crystal & space group & case & method & remark & result & measured \\
\hline
BaSr$_2$CrO$_5$ (barium strontium chromium oxide) & I4/mcm & - & PBE+U & - & lattice parameter a 7.084 Å; c lattice constant 11.49 Å & - \\
NiAl2 & P-3m1 & - & rVV10 & doubtful: differences from other cells or methods may come from unequal k-meshes, smearings or other settings & lowest zone-center optical phonon frequency (negative if imaginary) 165.3 cm-1 & - \\
orthorhombic barium titanate & - & - & r²SCAN & - & computed bandgap energy 2.68 eV & BaTiO3 (tetragonal, P4mm): band gap 3.3 eV \\
CsPt$_2$Se$_3$ (cesium platinum selenide) & R$\bar{3}$m & - & BLYP & - & effective mass of electrons 0.49 m_0 & - \\
Ni$_8$In$_2$As (nickel indium arsenide) & P4/mmm & - & GGA-PBE & - & lattice parameter a 3.753 Å; c lattice constant 10.22 Å & - \\
Ge$_2$N$_2$O & Cmc2$_1$ & - & GGA-PBE & - & lattice parameter a 9.459 Å; lattice constant b 5.850 Å; c lattice constant 5.193 Å; mass per unit volume 4.375 g cm⁻³; mean NN distance 1.816 Å; shortest O–neighbor distance in the first coordination shell 1.793 Å & a = 9.312, b = 5.755, c = 5.105 Å (diffraction, on the paper's own axes) \\
GeSi$_2$ & Cm & [100] axis strained uniaxially by -1% & GGA-PBEsol & - & lattice parameter a 14.34 Å; lattice constant b 3.896 Å; c lattice constant 9.323 Å; mass per unit volume 3.418 g cm⁻³; mean NN distance 2.365 Å; shortest Ge–neighbor distance in the first coordination shell 2.388 Å & - \\
alpha-quartz silica & P3$_2$21 & under 3 GPa & GGA-PBEsol & - & volume strain ε$_V$ -7.531 % & - \\